According to r2SCAN, AlBAs2 (R3m, no. 160) has a theoretical VBM–CBM gap of 0.7 eV.

According to rSCAN, sodium bismuth tetrafluoride (NaBiF4) (R-3m, no. 166) has a theoretical VBM–CBM gap of 5.0 eV.

According to LDA, the (11-20) facet of magnesium zinc oxide (MgZnO2) (R-3m, no. 166) (5.9 Å thick layer) has a theoretical VBM–CBM gap of 1.1 eV. Experimentally, Mg0.5Zn0.5O (alloy) has a band gap of 4.5 eV (film).

At the HSE06@PBE level, a sheet of 2H-tungsten(IV) sulfide (4-layer slab) shows a theoretical VBM–CBM gap of 1.6 eV. When WS2 (single layer 1H, P63/mmc) is measured, the band gap is 2.4 eV (monolayer, film).

At the PBE+D3(BJ) level, a sheet of BiSb3S3Te3 (Cm) (1 layer) shows a theoretical VBM–CBM gap of 0.9 eV.

According to HSE06@PBE, HfSnCl8 (P2) has a theoretical VBM–CBM gap of 3.7 eV.

According to r2SCAN, the (0 0 1) facet of wilkmanite (trinickel tetraselenide) (C2/m, no. 12) (10.5 Å thick layer) has a theoretical VBM–CBM gap of 0.0 eV. When bulk Ni3Se4 (C2/m) is measured, the band gap is 0 eV (metallic, no gap).

According to LDA, a sheet of SnGeS2Se2 (P2/m) (3 layers) (remark: doubtful: the gap is so narrow that the bands may be crossed or inverted) has a theoretical VBM–CBM gap of 0.1 eV.

According to PBE, the (11-20) facet of lead tin selenide (PbSnSe2) (R-3m, no. 166) (13.0 Å thick layer) has a theoretical VBM–CBM gap of 0.7 eV.

At the HSE06@PBE level, a sheet of 1T-hafnium(IV) selenide (3-layer slab) shows a theoretical VBM–CBM gap of 1.1 eV. Measurements on bulk HfSe2 (CdI2 type, P-3m1) find a band gap of 1.13 eV (indirect, optical absorption).

At the r2SCAN level, lithium bismuthate (LiBiO3) (R-3, no. 148) shows a theoretical VBM–CBM gap of 1.7 eV. In the lab, LiBiO3 (Pccn) shows an optical gap of 1.63 eV (diffuse reflectance).

At the SCAN level, the rutile tin(IV) oxide (0 0 1) surface (P4_2/mnm, no. 136) (9.6 Å thick layer) shows a theoretical VBM–CBM gap of 1.1 eV. As measured, bulk SnO2 (P42/mnm) has a band gap of 3.59 eV.